{"compound": "beta′-ZnAg", "space_group": "Pm-3m", "method": "DFT (PBEsol)", "c44 [GPa]": 66.69, "ν (Hill average)": 0.391, "experimental value": "C44 = 54.8 GPa (ultrasonic pulse-echo data of Matsuo 1980)"}
{"compound": "CrHfCN", "space_group": "P4/mmm", "method": "LAK", "computed electronic band gap [eV]": 0.00}
{"compound": "TiSiO4", "space_group": "Cmmm", "system": "+2% biaxial strain in the (001) plane, other dimensions held", "method": "DFT (PBE)", "ΔE vs. the undeformed cell [meV/atom]": 9.977, "mean in-plane normal stress in the tension-positive convention [GPa]": 8.525}
{"compound": "indium nitride InN", "system": "+3% biaxial strain in the (0001) plane", "method": "DFT (PBEsol)", "lattice strain Δd/d_0 of the (0001) planes [%]": -2.507}
{"compound": "cadmium tin oxide CdSnO3", "space_group": "R32", "system": "at 5 GPa", "method": "DFT (PBE)", "computed electronic band gap [eV]": 0.31, "experimental value": "CdSnO3 (Pnma) at ambient pressure: band gap = 3.0 eV (powder)"}
{"compound": "TiTaNb2Ru4", "space_group": "Amm2", "method": "DFT (PBEsol)", "computed electronic band gap [eV]": 0.00}
{"compound": "Ni-Cu-Al compound Ni2Cu3Al3", "space_group": "P4mm", "system": "at 5 GPa", "method": "DFT (PBEsol)", "relative volume variation [%]": -3.124}
{"compound": "L10 MnGa", "space_group": "P4/mmm", "system": "at 3 GPa", "method": "r2SCAN meta-GGA", "DOS near E_F (about ±0.2 eV) [states/eV per atom]": 0.429, "Fermi-surface average of v_F [10⁵ m/s]": 5.921, "spin polarization P close to the Fermi level [%]": -29.16, "largest local magnetic moment (spin contribution) [Bohr magnetons]": 2.953}
{"compound": "BaAg2SnSe4", "space_group": "I222", "system": "+1.5% uniaxial strain along [001]", "method": "DFT (PBE)", "computed electronic band gap [eV]": 0.21, "experimental value": "unstrained BaAg2SnSe4 (I222): band gap = 1.42 eV (298 K, diffuse reflectance)"}
{"compound": "cobalt ruthenium silicide Co2RuSi6", "space_group": "P-3m1", "method": "DFT (PBE)", "DOS near E_F (about ±0.2 eV) [states/eV per atom]": 0.370}
{"compound": "AlB2-type ScZn2", "system": "at 3 GPa", "method": "WC", "DOS near E_F (about ±0.2 eV) [states/eV per atom]": 0.708, "Fermi-surface average of v_F [10⁵ m/s]": 4.647}
{"compound": "copper magnesium arsenide CuMg4As3", "space_group": "P-6m2", "method": "DFT (PBE)", "cell volume per atom [Å^3/atom]": 21.9}
{"compound": "palladium mercury carbide Pd3HgC", "space_group": "Pm-3m", "method": "DFT (PBE)", "DOS near E_F (about ±0.2 eV) [states/eV per atom]": 0.711, "Hill shear modulus [GPa]": 24.39, "E_Hill [GPa]": 69.73, "c11 [GPa]": 228.7, "c12 [GPa]": 132.8, "c44 [GPa]": 14.95}
{"compound": "AgCuCoSn", "space_group": "Pmm2", "system": "+4.5% shear strain between [010] and [100]", "method": "LAK", "DOS near E_F (about ±0.2 eV) [states/eV per atom]": 0.346}
{"compound": "calcium cadmium iodide CaCdI4", "space_group": "C2/m", "method": "PBE+D3(BJ)", "formation enthalpy [eV/atom]": -1.41}
{"compound": "MoNi3Ge2Si2", "space_group": "Pm", "method": "DFT (PBEsol)", "DOS near E_F (about ±0.2 eV) [states/eV per atom]": 0.526}